{"compound": "ordered Ta0.5Nb0.5W0.5Mo0.5", "space_group": "P4mm", "expt.": "Ta0.5Nb0.5W0.5Mo0.5 (bcc, Im-3m): density = 13.7 g/cm³", "method": "r2SCAN", "lattice constant a [Å]": 3.219, "lattice constant c [Å]": 6.450, "density [g/cm³]": 13.76, "mean distance to the nearest neighbour [Å]": 2.787}
{"compound": "ScS2", "space_group": "C2/m", "method": "BEEF-vdW", "volume [Å³/atom]": 20}
{"compound": "ordered Mg0.5Zn0.5O", "space_group": "P-6m2", "system": "+2.4% uniaxial deformation along [1-100], cell otherwise fixed", "method": "PBEsol", "energy relative to the unstrained cell [meV/atom]": 3.533, "uniaxial stress, positive in tension [GPa]": 4.496}
{"compound": "CuAu2Mg3", "space_group": "Cmmm", "method": "PET-OMat-S (machine-learned potential)", "volume [Å³/atom]": 17}
{"compound": "ordered In0.75Al0.25Bi", "space_group": "R3m", "method": "PBEsol", "volume [Å³/atom]": 36}
{"compound": "Mo2B3", "space_group": "Imm2", "method": "AM05", "density of states within about 0.2 eV of the Fermi level [states/eV per atom]": 0.335}
{"compound": "HfPdCuIn", "space_group": "F-43m", "method": "MS1", "formation energy [eV/atom]": -0.5}
{"compound": "AlPd7", "space_group": "Fm-3m", "method": "EAM (force field)", "longitudinal speed of sound in a polycrystal [km/s]": 4.665, "transverse speed of sound in a polycrystal [km/s]": 2.064, "elastic Debye temperature [K]": 281.7}
{"compound": "GaMn2C MAX phase", "method": "PET-OMat-S (machine-learned potential)", "remark": "without LO-TO splitting", "highest zone-center phonon frequency [cm-1]": 621}
{"compound": "CaWO4 (calcium wolframate)", "space_group": "I41/a", "system": "+0.75% biaxial strain parallel to (001)", "method": "HSE06", "theoretical band gap [eV]": 5.7}
{"compound": "C54 TiSi2", "space_group": "Fddd", "expt.": "volume = 14.14 Å³/atom (diffraction)", "method": "r2SCAN", "volume [Å³/atom]": 14}
{"compound": "PtLi5", "space_group": "P4/mmm", "method": "WC", "bulk modulus [GPa]": 25}
{"compound": "Cd2ZnO3", "space_group": "Cc", "method": "HSE06", "theoretical band gap [eV]": 1.3}
{"compound": "NbCa2O3", "space_group": "C2/m", "method": "r2SCAN", "volume [Å³/atom]": 12}
{"compound": "Rh2AgSn", "space_group": "Fm-3m", "method": "rev-vdW-DF2", "volume [Å³/atom]": 16}
{"compound": "InZn5", "space_group": "P4/mmm", "method": "PET-OMAD-S (machine-learned potential)", "volume [Å³/atom]": 16}
{"compound": "PtSnZrS6", "space_group": "P3m1", "method": "optPBE-vdW", "remark": "without LO-TO splitting", "highest zone-center phonon frequency [cm-1]": 346}
{"compound": "B2S3", "space_group": "Cmc21", "method": "r2SCAN+D3(BJ)", "remark": "without LO-TO splitting", "highest zone-center phonon frequency [cm-1]": 726}
{"compound": "Al3PAs2", "space_group": "P63mc", "system": "under uniaxial strain of -2% in the [1-100] direction", "method": "PBEsol", "energy relative to the unstrained cell [meV/atom]": 3.112, "uniaxial stress, positive in tension [GPa]": -2.200}
{"compound": "IrRuGe4", "space_group": "P4/mmm", "method": "HSE06", "volume [Å³/atom]": 17}
{"compound": "Si4Ge3Sn", "space_group": "Cm", "system": "-3% biaxial strain in the (001) plane", "method": "PET-OMAD-S (machine-learned potential)", "remark": "without LO-TO splitting", "highest zone-center phonon frequency [cm-1]": 492}
{"compound": "Li2CdSnBr6", "space_group": "R3", "system": "+0.75% biaxial strain in the (10-10) plane", "method": "PBEsol", "theoretical smallest direct gap [eV]": 2.564}
{"compound": "ZnMg2O3", "space_group": "P-6m2", "method": "r2SCAN", "formation energy [eV/atom]": -2.5}
{"compound": "SbAlO3", "space_group": "R3m", "method": "r2SCAN+D3(BJ)", "static dielectric constant": 16}